Simulation summary

compound, space group, system, functional, remark, highest optical phonon frequency at Γ [1/cm], experiment
cinnabar (HgS), -, -0.8% biaxial strain in the (11-20) plane, PET-MAD-S 1.6+D3(BJ) (machine-learned potential), without LO-TO splitting, 337, unstrained HgS (P3121): highest zone-centre phonon = 342 cm⁻¹ (Raman and infrared spectroscopy)
tetragonal Bi2O2Te, "I4/mmm, #139", -1.6% biaxial strain in the (001) plane, DFT-PBEsol, without LO-TO splitting, 414, -
rhombohedral In3Al2N3As2, "R3m, #160", -, DFT-r2SCAN, without LO-TO splitting, 662, -
tetragonal Ti2ZnSn, "P4/mmm, #123", -, DFT-r2SCAN, without LO-TO splitting, 296, -
orthorhombic Mo2WAl9, "Fmmm, #69", -, DFT-r2SCAN, without LO-TO splitting, 426, -
tetragonal BeZn3Te4, "P-4m2, #115", -1.2% biaxial strain in the (100) plane, DFT-PBEsol, without LO-TO splitting, 464, -
orthorhombic As4Se3, "Pnma, #62", -, PET-OMat-S+D3(BJ) (machine-learned potential), without LO-TO splitting, 271, -
trigonal Ti6O, "P-31m, #162", +1.2% uniaxial strain along [0001], DFT-r2SCAN, without LO-TO splitting, 497, -